Computed values

When CaZrO3 (calcium zirconate) (space group I4/mcm) is calculated with rigid-ion Morse (force field), the lowest zone-centre optic mode frequency (negative when imaginary) is -167.3 cm⁻¹. We ran r²SCAN on InGaMgO4 (space group R3m) (-1.6% biaxial strain in the (0001) plane) and found that its calculated bandgap energy is 2.83 eV. We ran PBEsol on Ba2YBiO2Te3 (space group Cm) and found that its electron effective mass is 0.66 m_e. When rhombohedral BaBiO3 (space group R-3) is calculated with r²SCAN, the volume is 16.6 Å3/atom. As measured, BaBiO3 (R-3) has a volume of 16.58 Å³/atom (diffraction). When CuCd2InSe4 (space group I-42m) is calculated with PBEsol (remark: without LO-TO splitting), the highest-frequency Γ mode without LO–TO splitting is 200 cm⁻¹. We ran PBEsol on CrFe (space group Pmma) and found that its crystallographic density Dx is 8.478 g/cm3, its average nearest-neighbour interatomic distance is 2.409 Å, its lattice parameter a is 3.965 Å, its cell parameter along the b axis is 2.524 Å, its unit-cell parameter c is 4.221 Å and its average distance from the Cr site to its 12 nearest neighbors is 2.468 Å. When CoNi4Au3 (space group Cmmm) is calculated with PBEsol, the density of states within about 0.2 eV of the Fermi energy is 1.420 states/eV per atom, the spin polarization P close to the Fermi level is -76.00 % and the largest single-site spin moment (m_max) is 1.879 μ_B. We ran r²SCAN on FeCo6Ge (space group P-6m2) and found that its ΔEf is 0.03 eV atom⁻¹.